GaAl4As5 (010) [Imm2], film 10.1 angstroms in thickness by SevenNet-0 (machine-learned potential) => surface energy 0.6 J/m2
MgCd4S4Te (100) [I-4m2], film 6.4 angstroms in thickness by WC (remark: doubtful: it includes the strain energy of another functional's geometry) => surface energy 0.5 J/m2
γ-Si3N4 [Fd-3m] by r2SCAN => volume 8 Å³/atom; vs experiment: Si3N4 (P63/m): volume 10.39 Å³/atom (150 K, diffraction)
fcc Cd (001), film 9.0 angstroms in thickness by revPBE+D3(BJ) (remark: doubtful) => density of states within about 0.2 eV of the Fermi level 0.377 states/eV per atom